DFT results

At the PBE level, C14 W2Ni3Si shows a lattice constant a of 4.751 angstrom, a unit-cell parameter c of 7.545 angstrom, a calculated density of 12.88 g/cm^3, a mean nearest-neighbor separation of 2.469 angstrom, a shortest bond length from Si to its first coordination sphere of 2.345 angstrom and a longest center-to-vertex distance in the Si coordination polyhedron of 2.345 angstrom. According to rev-vdW-DF2, TiSnS2Se2 (space group P3m1, trigonal) has a calculated density of 4.767 g/cm^3, a mean nearest-neighbor separation of 2.567 angstrom, a lattice constant a of 3.630 angstrom, a unit-cell parameter c of 23.73 angstrom and a ⟨dNN⟩ (Ti site, 6-fold coordination) of 2.529 angstrom. According to PBEsol, In5AlN6 (space group Cm, monoclinic) (external pressure of 2.5 GPa) has a longest center-to-vertex distance in the N coordination polyhedron of 2.201 angstrom and a (V − V0)/V0 of -1.652 %. According to LDA, tetradymite-type Sb2SeTe2 has a volume of 29.7 Å^3/atom. As measured, it has a volume of 30.32 Å³/atom (302 K, diffraction). According to PBEsol, FePt2Ni (space group P4/mmm, tetragonal) has a volume of 13.2 Å^3/atom. At the PBEsol level, Ir2Cu (space group I4/mcm) (+2% biaxial strain in the (001) plane) shows a mean density of states in a window of roughly ±0.2 eV centred on EF of 1.248 states/eV per atom, a strain energy of 11.10 meV atom⁻¹ and an average in-plane stress (tensile positive) of 7.367 GPa. At the GFN1-xTB (tight binding) level, HfTi3O8 (space group P2/m, monoclinic) (under biaxial strain of -1% in the (001) plane) shows a volume of 9.7 Å^3/atom. At the LDA (VWN) level, an ultrathin sheet of PbSnSe2Te (remark: doubtful: the average over energy may be far from the value at the Fermi level itself, and can even change the other way) shows a mean density of states in a window of roughly ±0.2 eV centred on EF of 0.481 states/eV per atom. According to PBE+D3(BJ), chalcopyrite ZnGeAs2 (uniaxial strain ∥ [001]: +0.5%) has a volume of 22.6 Å^3/atom. In experiments on unstrained ZnGeAs2 (I-42d), the volume is 22.40 Å³/atom (diffraction). According to MACE-MPA-0 (machine-learned potential), CaCuOS (space group Pmmm, orthorhombic) (external pressure of 15 GPa) has a volume of 14.2 Å^3/atom. According to PBE, Ho3Ni6Ge2 (space group Im-3m) has a volume of 15.6 Å^3/atom. At the MACE-MPA-0 (machine-learned potential) level, K5Sr2Sb3 (space group I4/mmm, tetragonal) (remark: without LO-TO splitting) shows a highest phonon wavenumber at q = 0 (without LO–TO splitting) of 130 cm-1.